Benchmark for SrPdTl2 (Cmcm)

Volume. Calculations give 26.79 Å³/atom with PBE, 25.21 Å³/atom with r2SCAN+rVV10 and 25.84 Å³/atom with r2SCAN. Experiment gives 25.20 Å³/atom (273 K, diffraction).